First-principles data

Within BEEF-vdW, monoclinic Pt6Rh2CoSc3 (space group C2/m) is found to have a net magnetization of 0.18 Bohr magnetons per atom.
monoclinic Sn3HfS6Se2 (space group C2) was studied in SevenNet-l3i5 (machine-learned potential), where its average volume per atom equals 25.1 A^3/atom.
Se (space group P42/mnm) was studied in vdW-DF-cx (remark: doubtful: the k-mesh, or the interpolation on it, may be too coarse), where its average volume per atom equals 25.7 A^3/atom. In the lab, Se (P21/c) shows a volume of 29.25 Å³/atom (150 K, diffraction).
monoclinic AgAu5Pd6 (space group P2/m) was studied in HSE06, where its heat of formation equals -0.13 eV per atom.
MgY3Al2 (space group P4/mmm) was studied in vdW-DF2, where its calculated bandgap equals 0.00 eV.
tetragonal CdAu2SiSe4 (space group I-42m) was studied in r2SCAN, where its average volume per atom equals 25.3 A^3/atom.
trigonal Al3In3N2As4 (space group P3m1) was studied in MACE-MPA-0 (machine-learned potential), where its heat of formation equals -0.16 eV per atom.
C2H5N11O2 (space group P-1) (at 1.5 GPa) was studied in rVV10 (remark: doubtful), where its average electron effective mass equals 8.93 m_e.
orthorhombic carbon disulfide (space group Pbcn) (at 2 GPa) was studied in DD-PBE0, where its calculated minimum direct band gap equals 4.399 eV.
Within r2SCAN, hexagonal MgBaNH (space group P63mc) is found to have a heat of formation of -0.60 eV per atom.
Within PBEsol, HfFe2Al (space group Fm-3m) (-1% uniaxial strain along [110]) is found to have a D_calc of 10.04 g/cc, an average nearest-neighbor distance of 2.562 Å, a shortest Hf–neighbor distance in the first coordination shell of 2.565 Å, a longest Hf bond length in the first coordination shell of 2.582 Å and an average transverse strain of 0.273 %.
tetragonal Sn2RhNiLa (space group P4/nmm) (-4.5% biaxial strain in the (001) plane) was studied in r2SCAN, where its strain-induced change in total energy equals 43.39 meV per atom and its avg. in-plane stress (+ = tension) equals -7.134 GPa.
Within PBEsol, orthorhombic CdCu2SiO4 (space group Ama2) is found to have a heat of formation of -1.23 eV per atom.
Within vdW-DF-C09, NaCl-type indium arsenide (at 1 GPa) is found to have an average volume per atom of 23.1 A^3/atom. When InAs (F-43m) at ambient pressure is measured, the volume is 27.79 Å³/atom (diffraction).
orthorhombic PtPdFeMg (space group Pmmm) was studied in r2SCAN, where its average volume per atom equals 14.7 A^3/atom.
Within PBEsol, tetragonal Ni4RuCo3 (space group P4/mmm) is found to have a heat of formation of 0.07 eV per atom.
monoclinic Hg6S5Te (space group C2) was studied in PET-OMat-S+D3(BJ) (machine-learned potential), where its heat of formation equals -0.17 eV per atom.
Within PET-MAD-S 1.6 (machine-learned potential), hexagonal YRbO2 (space group P63/mmc) (at 10 GPa) is found to have a B_0 of 121 GPa.
Within r2SCAN, cubic AlCoMn2 (space group F-43m) (+1.5% biaxial strain in the (110) plane) is found to have a D_calc of 6.191 g/cc, an average nearest-neighbor distance of 2.547 Å, a shortest Al–neighbor distance in the first coordination shell of 2.542 Å, a longest Al bond length in the first coordination shell of 2.607 Å and a relative change in the (110) interplanar spacing of -1.048 %.
Within HSE06+D3(BJ), orthorhombic C3H20N4O10 (space group Fmm2) (at 2 GPa) (remark: doubtful) is found to have a directionally averaged hole effective mass (harmonic mean) of 4.802 m_e.
Within HSE06+D3(BJ), triclinic C14H12O8S4 (space group P-1) (+1% uniaxial strain along [001]) is found to have a calculated bandgap of 1.59 eV.
cubic CuAu (space group Pm-3m) (+2.4% biaxial strain in the (001) plane, other dimensions held) was studied in LDA (VWN), where its electronic density of states near the Fermi level (within about 0.2 eV) equals 0.319 states/eV per atom and its ⟨v_F⟩ equals 10.39 10⁵ m/s.
Within HSE06, orthorhombic GaCr5V6 (space group Immm) (remark: doubtful: it includes the strain energy of another functional's geometry) is found to have a heat of formation of 0.26 eV per atom.
rocksalt gallium telluride was studied in r2SCAN, where its D_calc equals 6.520 g/cc, its average nearest-neighbor distance equals 2.929 Å, its unit cell dimension a equals 5.858 Å and its mean Te-site bond distance (CN = 6) equals 2.929 Å. Measurements on GaTe (monoclinic, C2/m) find a density of 5.44 g/cm³.